DFT (r2SCAN) gives LiMnTe2 in P-3m1 a max. atomic moment of 4.15 μB, a saturation magnetisation μ_0M_s of 0.49 T, a magnitude of the spin polarisation of the Fermi-level density of states of 99 % and a FM stabilisation energy against the most favourable competing order of 39.1 meV per magnetic atom.
DFT (r2SCAN) gives the barium ruthenium oxide BaRu2O6 in No. 22 a max. atomic moment of 0.87 μB, a saturation magnetisation μ_0M_s of 0.00 T and a FM stabilisation energy against the most favourable competing order of -99 meV per magnetic atom.
DFT (r2SCAN) predicts that the sodium vanadium technetium oxide NaVTcO5 in No. 15 has a max. atomic moment of 1.33 μB, a saturation magnetisation μ_0M_s of 0.00 T and a FM stabilisation energy against the most favourable competing order of -225 meV per magnetic atom.
DFT (r2SCAN) gives the sodium manganese cobalt phosphide Na2MnCoP2 in No. 129 a max. atomic moment of 3.64 μB, a saturation magnetisation μ_0M_s of 0.00 T, a magnitude of the spin polarisation of the Fermi-level density of states of 0.0 % and a FM stabilisation energy against the most favourable competing order of -271 meV per magnetic atom.
r2SCAN+U predicts that RbMnCl3 in Imma has a max. atomic moment of 4.48 μB, a saturation magnetisation μ_0M_s of 0.00 T and a FM stabilisation energy against the most favourable competing order of -26 meV per magnetic atom. Experimentally, RbMnCl3 (phase not stated) has an ordered moment of 3.9 μB (for Mn, 4.2 K, from (100)+(003)+(101) magnetic lines, neutron diffraction).
DFT (r2SCAN) predicts that Sr3Fe2TeO9 in No. 165 has a max. atomic moment of 3.70 μB, a saturation magnetisation μ_0M_s of 0.00 T and a FM stabilisation energy against the most favourable competing order of -317 meV per magnetic atom.
r2SCAN+U+rVV10 gives Mn(BF4)F2 in No. 4 (remark: the magnetic order is undecided) a max. atomic moment of 3.27 μB, a saturation magnetisation μ_0M_s of 0.51 T and a FM stabilisation energy against the most favourable competing order of 0.0 meV per magnetic atom.
DFT (r2SCAN) gives the magnesium titanium hydride MgTi2H7 in No. 71 a max. atomic moment of 0.53 μB, a saturation magnetisation μ_0M_s of 0.00 T, a magnitude of the spin polarisation of the Fermi-level density of states of 0.0 % and a FM stabilisation energy against the most favourable competing order of -9.9 meV per magnetic atom.
DFT (r2SCAN) predicts that Mn2Rh5AlB2 in P4/mbm has a max. atomic moment of 4.07 μB, a saturation magnetisation μ_0M_s of 0.00 T, a magnitude of the spin polarisation of the Fermi-level density of states of 0.0 % and a FM stabilisation energy against the most favourable competing order of -80.6 meV per magnetic atom.
DFT (r2SCAN) gives Mn2MoSn in I4/mmm a max. atomic moment of 3.46 μB, a saturation magnetisation μ_0M_s of 0.00 T and a magnitude of the spin polarisation of the Fermi-level density of states of 0.0 %.
r2SCAN+U gives the chromium vanadium oxide Cr5V3O16 in No. 1 a max. atomic moment of 2.26 μB, a saturation magnetisation μ_0M_s of 0.65 T, a magnitude of the spin polarisation of the Fermi-level density of states of 100 % and a FM stabilisation energy against the most favourable competing order of 10 meV per magnetic atom.
DFT (r2SCAN) gives the europium cadmium arsenide Eu2CdAs2 in No. 36 a max. atomic moment of 6.86 μB, a saturation magnetisation μ_0M_s of 1.20 T, a magnitude of the spin polarisation of the Fermi-level density of states of 99 % and a FM stabilisation energy against the most favourable competing order of 8 meV per magnetic atom. In experiments on it, the ordered moment is 7 μB (single crystal, for Eu, 1.8 K, magnetization saturated at about 3 T).
r2SCAN+U+rVV10 gives Rb2MoI2Cl4 in No. 139 a max. atomic moment of 1.44 μB, a saturation magnetisation μ_0M_s of 0.00 T and a FM stabilisation energy against the most favourable competing order of -6 meV per magnetic atom.
r2SCAN+rVV10 gives EuGa2O4 in C2221 (remark: the magnetic order is undecided) a max. atomic moment of 6.66 μB, a saturation magnetisation μ_0M_s of 0.79 T, a magnitude of the spin polarisation of the Fermi-level density of states of 91 % and a FM stabilisation energy against the most favourable competing order of 1 meV per magnetic atom.
r2SCAN+U+rVV10 gives the thallium iron chloride Tl4Fe3Cl12 in No. 139 a max. atomic moment of 3.96 μB, a saturation magnetisation μ_0M_s of 0.00 T and a FM stabilisation energy against the most favourable competing order of -161 meV per magnetic atom.
r2SCAN+U predicts that the potassium nickel indium fluoride KNiInF6 in No. 33 has a max. atomic moment of 1.76 μB, a saturation magnetisation μ_0M_s of 0.00 T and a FM stabilisation energy against the most favourable competing order of -1 meV per magnetic atom.
r2SCAN+U predicts that Cs2LaCl6 in Fm-3m has a max. atomic moment of 0.15 μB, a saturation magnetisation μ_0M_s of 0.04 T, a magnitude of the spin polarisation of the Fermi-level density of states of 94 % and a FM stabilisation energy against the most favourable competing order of 5 meV per magnetic atom.
r2SCAN+rVV10 predicts that the lithium gadolinium fluoride Li3GdF6 in No. 11 (remark: the magnetic order is undecided) has a max. atomic moment of 6.83 μB, a saturation magnetisation μ_0M_s of 0.77 T and a FM stabilisation energy against the most favourable competing order of 0.0 meV per magnetic atom.
r2SCAN+rVV10 gives O3-type sodium thiochromite a max. atomic moment of 2.81 μB, a saturation magnetisation μ_0M_s of 0.50 T and a FM stabilisation energy against the most favourable competing order of -0.1 meV per magnetic atom. Experimentally, NaCrS2 (R-3m) has an ordered moment of 2.48 μB (for Cr, powder neutron diffraction).
r2SCAN+U predicts that MnPd2F6 in R3 has a max. atomic moment of 4.21 μB, a saturation magnetisation μ_0M_s of 0.44 T and a FM stabilisation energy against the most favourable competing order of 15 meV per magnetic atom.
DFT (PBE) gives Ce2Ir4Si3P in No. 99 a max. atomic moment of 0.42 μB, a saturation magnetisation μ_0M_s of 0.06 T, a magnitude of the spin polarisation of the Fermi-level density of states of 32 % and a FM stabilisation energy against the most favourable competing order of 2 meV per magnetic atom.
DFT (r2SCAN) predicts that intermetallic LaTi2PtAl5 in No. 107 has a max. atomic moment of 0.24 μB, a saturation magnetisation μ_0M_s of 0.03 T, a magnitude of the spin polarisation of the Fermi-level density of states of 17 % and a FM stabilisation energy against the most favourable competing order of 0.0 meV per magnetic atom.
DFT (r2SCAN) predicts that CoF4 (cobalt(IV) fluoride) in No. 217 has a max. atomic moment of 3.15 μB, a saturation magnetisation μ_0M_s of 0.74 T and a FM stabilisation energy against the most favourable competing order of 6 meV per magnetic atom.
DFT (r2SCAN) predicts that the molybdenum chromium boride Mo2CrB2 in No. 127 has a max. atomic moment of 0.90 μB and a magnitude of the spin polarisation of the Fermi-level density of states of 0.0 %.
DFT (PBE) predicts that Mn2RhIr in P4/mmm has a max. atomic moment of 2.90 μB, a saturation magnetisation μ_0M_s of 0.00 T, a magnitude of the spin polarisation of the Fermi-level density of states of 0.0 % and a FM stabilisation energy against the most favourable competing order of -407 meV per magnetic atom.
hybrid DFT (HSE06) gives the potassium iron palladium fluoride KFePdF6 in No. 51 a max. atomic moment of 4.08 μB, a saturation magnetisation μ_0M_s of 0.00 T and a FM stabilisation energy against the most favourable competing order of -110 meV per magnetic atom.
DFT (r2SCAN) predicts that the cesium cobalt oxide CsCoO2 in No. 15 has a max. atomic moment of 2.56 μB, a saturation magnetisation μ_0M_s of 0.00 T and a FM stabilisation energy against the most favourable competing order of -190 meV per magnetic atom. Experimentally, CsCoO2 (Cmce) has an ordered moment of 2.628 μB (for Co, 300 K, neutron powder diffraction).
DFT (PBE) gives the calcium manganese germanide CaMnGe in No. 129 a max. atomic moment of 3.32 μB, a saturation magnetisation μ_0M_s of 0.00 T, a magnitude of the spin polarisation of the Fermi-level density of states of 0.0 % and a FM stabilisation energy against the most favourable competing order of -224 meV per magnetic atom. When it is measured, the ordered moment is 3.34 μB (powder, for Mn, neutron diffraction).
DFT (r2SCAN) predicts that HgCr2Se3S in No. 44 has a max. atomic moment of 2.88 μB and a saturation magnetisation μ_0M_s of 0.46 T.
r2SCAN+U gives the sodium nickel fluoride NaNi2F6 in No. 31 a max. atomic moment of 1.45 μB, a saturation magnetisation μ_0M_s of 0.33 T and a magnitude of the spin polarisation of the Fermi-level density of states of 100 %.
DFT (r2SCAN) gives the cesium copper chloride Cs10Cu9Cl20 in No. 2 (remark: the magnetic order is undecided) a max. atomic moment of 0.35 μB, a saturation magnetisation μ_0M_s of 0.01 T and a FM stabilisation energy against the most favourable competing order of 0.0 meV per magnetic atom.
DFT (r2SCAN) predicts that VWC2 in R3m (remark: the magnetic order is undecided) has a max. atomic moment of 0.31 μB, a saturation magnetisation μ_0M_s of 0.03 T, a magnitude of the spin polarisation of the Fermi-level density of states of 23 % and a FM stabilisation energy against the most favourable competing order of 0.0 meV per magnetic atom.